Calculated properties

DFT-PBE predicts that ScGaSi2O7 (C2) (remark: doubtful: it includes the strain energy of another functional's geometry) has an enthalpy of formation of -2.7 eV/atom.
DFT-PBE gives TiNbAl4 (Amm2) an enthalpy of formation of -0.4 eV/atom.
vdW-DF-C09 gives NaS2 (I-42d) (remark: doubtful: it includes the strain energy of another functional's geometry) an enthalpy of formation of -0.8 eV/atom. In the lab, it shows a formation enthalpy of -49.2 kcal/mol (298 K).
DFT (LDA) gives ordered CdSe0.5Te0.5 (R-3m) an enthalpy of formation of -0.3 eV/atom.
DFT-PBEsol gives ordered Sn0.25Ge0.375Si0.375 (Pm) (remark: doubtful: it includes the strain energy of another functional's geometry) an enthalpy of formation of 0.1 eV/atom.
DFT-r2SCAN predicts that AuGaTe2 (P-3m1) has an enthalpy of formation of -0.1 eV/atom.
DFT (LDA) predicts that PbSnZnS3 (P3m1) (remark: doubtful: it includes the strain energy of another functional's geometry) has an enthalpy of formation of -0.6 eV/atom.
DFT-r2SCAN predicts that MgLu2O4 (I4/mmm) has an enthalpy of formation of -3.4 eV/atom.
DFT-PBEsol gives FeCoB2 (Amm2) (remark: doubtful: it includes the strain energy of another functional's geometry) an enthalpy of formation of -0.4 eV/atom.
r2SCAN+rVV10 predicts that La2FeAlO6 (R-3) (remark: doubtful: it includes the strain energy of another functional's geometry) has an enthalpy of formation of -3.2 eV/atom.
SCAN gives HfSi2O6 (C222) (remark: doubtful: it includes the strain energy of another functional's geometry) an enthalpy of formation of -3.2 eV/atom.
DFT-PBEsol predicts that SnPtS2Se2 (Imm2) (remark: doubtful: it includes the strain energy of another functional's geometry) has an enthalpy of formation of -0.4 eV/atom.
DFT (LDA) predicts that ordered Ga0.5In0.5N (P3m1) has an enthalpy of formation of -0.4 eV/atom.
DFT (LDA) gives MgSnH3 (Cmcm) (remark: doubtful: it includes the strain energy of another functional's geometry) an enthalpy of formation of 0.2 eV/atom.
DFT-r2SCAN gives PZT 50/50 (Amm2) (remark: doubtful: it includes the strain energy of another functional's geometry) an enthalpy of formation of -2.7 eV/atom.
DFT-PBEsol predicts that Si3Sb4 (Fd-3m) has an enthalpy of formation of 0.3 eV/atom.
PBE+D3(BJ) gives MgSnO2 (Pmm2) (Pmm2 chemical order, 67% hetero-pairs) an enthalpy of formation of -1.8 eV/atom.
SevenNet-0 (machine-learned potential) predicts that NaAgH2O2 (Pma2) (remark: doubtful: it relaxed to a cell whose proportions differ from the given one's by over 8%) has an enthalpy of formation of -1.0 eV/atom.
PET-MAD-S 1.6 (machine-learned potential) gives CdHgAsCl (P3m1) (remark: doubtful: it includes the strain energy of another functional's geometry) an enthalpy of formation of -0.4 eV/atom.
PET-OMat-S (machine-learned potential) gives Li2VSe2 (Fmm2) an enthalpy of formation of -0.8 eV/atom.
DFT-PBEsol gives wurtzite GaN (P63mc) an enthalpy of formation of -0.6 eV/atom. When it is measured, the formation enthalpy is -130 kJ/mol (a quantity whose measured values have been debated).
DFT-PBEsol gives MgLa2TiO6 (P4/mmm) an enthalpy of formation of -3.3 eV/atom.
DFT-PBE gives In5Sn (R32) an enthalpy of formation of 0.0 eV/atom.
DFT-PBE gives Ta3Fe2Ge (Fd-3m) an enthalpy of formation of -0.2 eV/atom.